Simulation summary

Q: What does r²SCAN give for CaRb$_2$Cl$_2$I$_2$ (#139) (under an applied pressure of 3 GPa)?
A: The static k value is 5.7.

Task: estimate the GGA-PBEsol result for Ba$_2$SbAsO$_6$ (#225).
Answer: static k value 133.7

Task: estimate the GGA-PBEsol result for Pb$_3$Ca$_2$O$_8$ (#12) (under an applied pressure of 10 GPa).
Answer: static k value 10.7

Q: What does GGA-PBEsol give for Al$_6$P$_5$As (#25) (remark: doubtful)?
A: The static k value is 10.7.

Q: What does GGA-PBEsol give for TaAu$_3$Se$_2$Te$_2$ (#35) (remark: doubtful)?
A: The static k value is 10.4.

Task: estimate the GGA-PBEsol result for RhAgCs$_2$F$_6$ (#225) (constrained to the Cs$_2$KRhF$_6$ lattice) (remark: doubtful).
Answer: static k value 10.7

Task: estimate the GGA-PBEsol result for zircon-type lanthanum orthovanadate (under an applied pressure of 3 GPa).
Answer: static k value 11.8

Q: What does r²SCAN give for alpha-trisilicon tetranitride (biaxially strained by +3% in the (11$\bar{2}$0) plane)?
A: The static k value is 7.9.
When unstrained Si3N4 (α, P31c) is measured, the static permittivity is 7.68 (CVD, at 35 GHz, density 3.15 g/cm3).

Q: What does GGA-PBEsol give for ZnSrC$_2$O$_6$ (#148)?
A: The static k value is 12.0.

Task: estimate the r²SCAN+D3(BJ)-ATM result for InAl3Sb4 (Pmm2).
Answer: static k value 12.5

Task: estimate the GGA-PBEsol result for GeSiC2 (P-4m2) (at 2 GPa).
Answer: static k value 10.7

Task: estimate the GGA-PBEsol result for InOF (P21/c) (remark: doubtful).
Answer: static k value 12.9

Q: What does GGA-PBEsol give for Mg2CdZnTe4 (P-4m2) (+3% biaxial strain in the (110) plane, other dimensions held) (remark: doubtful)?
A: The static k value is 10.5.

Q: What does GGA-PBEsol give for WYN$_3$ (#161) (under an applied pressure of 2.5 GPa)?
A: The static k value is 77.0.

Q: What does GGA-PBEsol give for ZrRaO$_3$ (#221)?
A: The static k value is 53.1.

Q: What does GGA-PBEsol give for ZrLiRbF$_6$ (#149)?
A: The static k value is 6.2.

Q: What does r²SCAN give for HfNb2O7 (Pa-3) (at 4 GPa)?
A: The static k value is 11.1.

Task: estimate the GGA-PBEsol result for Ba2Y2O5 (C2/m) (-3% uniaxial strain along [100]).
Answer: static k value 17.0

Task: estimate the GGA-PBEsol result for YAlO3 (P63cm).
Answer: static k value 11.9
Experimentally, YAlO3 (Pnma) has a static permittivity of 15.7 (at 10 GHz).

Task: estimate the GGA-PBEsol result for SiCN$_2$ (#31) (biaxially strained by +1% in the (001) plane).
Answer: static k value 8.5

Task: estimate the GGA-PBEsol result for Zn$_4$MgO$_5$ (#12).
Answer: static k value 22.4

Q: What does GGA-PBEsol give for MoZn$_3$O$_6$ (#146)?
A: The static k value is 28.8.

Q: What does GGA-PBEsol give for WSc$_5$YO$_{12}$ (#1) (biaxially strained by +2% in the (001) plane)?
A: The static k value is 33.3.

Q: What does r²SCAN+D3(BJ)-ATM give for YVO4 (I41/amd)?
A: The static k value is 11.0.
Experiment gives it a static permittivity of 11.03 (polycrystal, microwave TE01δ resonator).

Task: estimate the SOGGA result for caesium nitrate (#59) ((100) in-plane biaxial strain of +2%, no out-of-plane cell relaxation).
Answer: static k value 7.3
Experiment gives unstrained CsNO3 (phase not stated) a static permittivity of 9.4 (single crystal, along a, 298 K, at 500 kHz).

Task: estimate the r²SCAN result for GaKGeS$_4$ (#82).
Answer: static k value 7.4

Q: What does GAM give for AlGa$_5$P$_2$As$_4$ (#146) (remark: doubtful)?
A: The static k value is 13.6.

Task: estimate the r²SCAN result for zinc(II) sulfide (#156) (biaxially strained by +2% in the (11$\bar{2}$0) plane).
Answer: static k value 8.9
When unstrained ZnS (β, F-43m) is measured, the static permittivity is 8.3.

Q: What does GGA-PBEsol give for Rh$_3$InSr$_2$O$_8$ (#160) (remark: doubtful)?
A: The static k value is 11.8.

Task: estimate the r²SCAN result for CaAl2Se4 (Cccm).
Answer: static k value 11.1

Q: What does r²SCAN give for Mg$_2$Sr$_3$BaAsP$_3$ (#8)?
A: The static k value is 14.5.

Task: estimate the r²SCAN result for Ag$_2$B$_2$SeTe$_3$ (#5) (biaxially strained by +1.5% in the (001) plane).
Answer: static k value 11.5